Simulation summary

InGa2AlO6 (R3), +3% biaxial strain in the (0001) plane, other dimensions held by DFT (PBEsol) → computed band gap E_g 1.7 eV
orthorhombic Ag5PS4Cl2 (Amm2, #38) by PBE+D3(BJ) → computed band gap E_g 1.4 eV [expt.: optical gap 2.71 eV (at room temperature, by diffuse reflectance)]
trigonal W2SeTe3 (P3m1, #156), -1.2% strain applied along the [11-20] axis by DFT-LDA → computed band gap E_g 0.6 eV
MgO by revPBE → computed band gap E_g 4.9 eV [expt.: band gap 7.7 eV (approximate)]